Calculated properties

Within r²SCAN, cubic dipotassium hexafluoromanganate (using the Rb2MnF6 cell parameters) is found to have a largest local spin magnetic moment μ_spin of 2.790 μ_B. Within r²SCAN, ReCrO4 (C2/m, #12) is found to have a largest local spin magnetic moment μ_spin of 2.780 μ_B. Experimentally, it has an ordered moment of 1.91 μB (for Cr, 2 K, neutron powder diffraction).